How well do first-principles methods describe PrPt3B (P4mm)?

Volume: calculated: DFT (r2SCAN) 16.56 Å³/atom; DFT-PBE 16.85 Å³/atom | expt.: 16.15 Å³/atom (diffraction)